Volume: theory against experiment

### NiSeO3·2H2O (P21/c)
| source | value | notes |
|---|---|---|
| r2SCAN+U | 9.48 Å³/atom | calculated |
| expt. | 9.51 Å³/atom | diffraction |

### Co3(PO4)2·H2O (P21/c)
| source | value | notes |
|---|---|---|
| r2SCAN+U | 11.15 Å³/atom | calculated |
| expt. | 11.00 Å³/atom | 150 K, diffraction |

### C18H12F4MnN2O6 (P-1)
| source | value | notes |
|---|---|---|
| r2SCAN+rVV10 | 9.65 Å³/atom | calculated |
| expt. | 10.73 Å³/atom | 291 K, diffraction |

### NiAs-type PtSn (P63/mmc)
| source | value | notes |
|---|---|---|
| rev-vdW-DF2 | 20.54 Å³/atom | calculated |
| hybrid DFT (HSE06) | 20.16 Å³/atom | calculated |
| HSE06+D3 | 19.35 Å³/atom | calculated |
| DFT (r2SCAN) | 20.3 Å³/atom | calculated |
| DFT-PBEsol | 20.03 Å³/atom | calculated |
| expt. | 19.81 Å³/atom | diffraction |
| expt. | 19.78 Å³/atom | diffraction |
| expt. | 19.91 Å³/atom | diffraction |

### C2H6AuO2PS2 (P-1)
| source | value | notes |
|---|---|---|
| r2SCAN+rVV10 | 12.74 Å³/atom | calculated |
| expt. | 13.46 Å³/atom | 193 K, diffraction |

### Y3ReB7 (Cmcm)
| source | value | notes |
|---|---|---|
| CHGNet 0.3.0 (machine-learned potential) | 11.9 Å³/atom | calculated |
| PET-OMat-S (machine-learned potential) | 11.87 Å³/atom | calculated |
| DFT (r2SCAN) | 11.9 Å³/atom | calculated |
| DFT-PBEsol | 11.61 Å³/atom | calculated |
| r2SCAN+rVV10 | 11.84 Å³/atom | calculated |
| expt. | 11.86 Å³/atom | diffraction |
| expt. | 11.98 Å³/atom | diffraction |

### DyAuPb (F-43m)
| source | value | notes |
|---|---|---|
| DFT (r2SCAN) | 25.92 Å³/atom | calculated |
| MACE-MPA-0 (machine-learned potential) | 26.69 Å³/atom | calculated |
| MS-B86bl | 26.55 Å³/atom | calculated |
| PBEsol+U | 25.79 Å³/atom | calculated |
| DFT-PBEsol | 25.94 Å³/atom | calculated |
| expt. | 25.38 Å³/atom | diffraction |

### YbNiB4 (Pbam)
| source | value | notes |
|---|---|---|
| DFT (r2SCAN) | 9.28 Å³/atom | calculated |
| expt. | 9.40 Å³/atom | 295 K, diffraction |